WO2 (No. 194), temperature: 300 | Boltzmann equation in r²SCAN+U+rVV10 | mean lattice thermal conductivity in r2SCAN+U at 300 K: 171.3 W/(m K)
CuCoO2 (P63/mmc), temperature: 300 | Boltzmann equation in r²SCAN+U | mean lattice thermal conductivity in r2SCAN+U at 300 K: 123.7 W/(m K)
Na2NiO3 (No. 12), temperature: 300 | Boltzmann equation in r²SCAN+U | mean lattice thermal conductivity in r2SCAN+U at 300 K: 9.55 W/(m K) | lattice thermal conductivity in its worst direction at 300 K by the Boltzmann equation in r2SCAN+U: 6.76 W/(m K) | ratio of the best direction's lattice thermal conductivity to the worst's at 300 K by the Boltzmann equation in r2SCAN+U: 1.83 | mean width of the phonons, as a share of their frequency, at 300 K by the Boltzmann equation in r2SCAN+U: 1.2 % | share of the lattice thermal conductivity that is tunnelling between modes at 300 K by the Boltzmann equation in r2SCAN+U: 5 %
layered LiCoO2 (R-3m) | Boltzmann equation in r²SCAN+U | mean lattice thermal conductivity in r2SCAN+U at 300 K: 30.2 W/(m K) | share of the lattice thermal conductivity that is tunnelling between modes at 300 K by the Boltzmann equation in r2SCAN+U: 1 % | lattice thermal conductivity in its worst direction at 300 K by the Boltzmann equation in r2SCAN+U: 8.42 W/(m K) | ratio of the best direction's lattice thermal conductivity to the worst's at 300 K by the Boltzmann equation in r2SCAN+U: 4.88 | mean width of the phonons, as a share of their frequency, at 300 K by the Boltzmann equation in r2SCAN+U: 1.4 %; vs observed: thermal conductivity = 4 W/(m K) (polycrystal, 280 K, steady-state)